First-principles data

## Cu4Mg2SiGeS6Se2 (No. 8)
DFT-r2SCAN results
mean atomic volume: 19.7 Å³ per atom

## C10H14O4Pd (No. 2)
rVV10 results
mean atomic volume: 9.0 Å³ per atom

## Cu5Ni (No. 65), P = 10 GPa
DFT-PBEsol results
mean atomic volume: 10.6 Å³ per atom

## lutetium niobate (No. 141)
SCAN results
mean atomic volume: 13.9 Å³ per atom

## Ti2Zr4BSb2 (No. 38), biaxial ε_∥ = +2%, (100) plane
SevenNet-l3i5 (machine-learned potential) results
mean atomic volume: 19.7 Å³ per atom

## FeIr3Ga2 (P4/mmm), -1% biaxial strain in the (110) plane
DFT-PBEsol results
mean atomic volume: 13.4 Å³ per atom

## Au2SnH8 (No. 2)
r2SCAN+D3(BJ) results
mean atomic volume: 11.1 Å³ per atom

## AlMo3Nb3Ta (No. 146), biaxial ε_∥ = +1.5%, (11-20) plane
DFT-PBEsol results
mean atomic volume: 16.7 Å³ per atom

## AlGa3TeSe3 (No. 156), biaxial ε_∥ = +1.5%, (0001) plane
r2SCAN+D3(BJ) results
mean atomic volume: 26.6 Å³ per atom

## MoB (I41/amd), at 2 GPa
r2SCAN+SOC results
mean atomic volume: 10.2 Å³ per atom
experimental value: MoB (I41/amd) at ambient pressure: volume 10.23 Å³/atom (diffraction)

## Al6CuRu3 (No. 156)
MACE-MPA-0 (machine-learned potential) results
mean atomic volume: 15.6 Å³ per atom

## Ag6AsPO8 (No. 146), biaxial ε_∥ = -3%, (10-10) plane
DFT-HSE06 results
mean atomic volume: 14.1 Å³ per atom

## RhNiF6 (No. 148)
DFT-PBEsol results
mean atomic volume: 11.7 Å³ per atom

## ZrNi5As (P4/mmm)
DFT-r2SCAN results
mean atomic volume: 13.1 Å³ per atom

## LaNiCuSi2 (P4/nmm)
DFT-r2SCAN results
mean atomic volume: 16.5 Å³ per atom

## V2Nb2S5Se3 (No. 156), P = 3 GPa
rev-vdW-DF2 results
mean atomic volume: 17.8 Å³ per atom

## Al2Au2SeS3 (No. 5)
PBEsol+D3 results
mean atomic volume: 20.0 Å³ per atom

## In2B4N3As3 (Amm2)
rVV10 results
mean atomic volume: 16.8 Å³ per atom

## In2Ag4Ca3 (No. 12), uniaxial strain ∥ [100]: -1.2%
DFT-r2SCAN results
mean atomic volume: 24.5 Å³ per atom

## Al2Ni3Co (No. 47), moments aligned in the same direction
DFT (LDA) results
mean atomic volume: 10.9 Å³ per atom

## TaAgCu (P4/nmm)
DFT-r2SCAN results
mean atomic volume: 15.7 Å³ per atom

## LaSO (No. 64), biaxial ε_∥ = -3.6%, (010) plane
DFT-PBEsol results
mean atomic volume: 18.0 Å³ per atom
experimental value: unstrained LaSO (Cmce): volume 19.43 Å³/atom (diffraction)

## Li2HgSiSSe3 (P1), P1 order with 50% unlike pairs
PET-OMat-S (machine-learned potential) results
mean atomic volume: 23.9 Å³ per atom

## InZnN (No. 129)
r2SCAN+rVV10 results
mean atomic volume: 15.3 Å³ per atom

## NbAg3SeTe3 (No. 160), ordered, space group Cm, 50% unlike pairs
DFT-PBEsol results
mean atomic volume: 30.3 Å³ per atom

## MoVF6 (No. 148)
DFT-PBEsol results
mean atomic volume: 13.2 Å³ per atom

## LiH3O2 (No. 12), biaxial ε_∥ = -1.5%, (001) plane
DFT (LDA) results
mean atomic volume: 6.7 Å³ per atom
experimental value: unstrained LiH3O2 (C2/m): volume 7.59 Å³/atom (diffraction)

## Sc2Sb4O8BrCl (No. 139)
AM05 results
mean atomic volume: 14.9 Å³ per atom

## C7H8S (No. 4), P = 4 GPa
r2SCAN+D3(BJ) results
mean atomic volume: 8.3 Å³ per atom

## Pd3Sc2Y (No. 123)
DFT-PBEsol results
mean atomic volume: 18.5 Å³ per atom

## AlSc6N7 (No. 139), P = 3 GPa
PET-OMat-S (machine-learned potential) results
mean atomic volume: 11.0 Å³ per atom

## Al4GaAs2Sb3 (No. 119), biaxial ε_∥ = -1.5%, (001) plane
PET-OMat-S+D3(BJ) (machine-learned potential) results
mean atomic volume: 26.1 Å³ per atom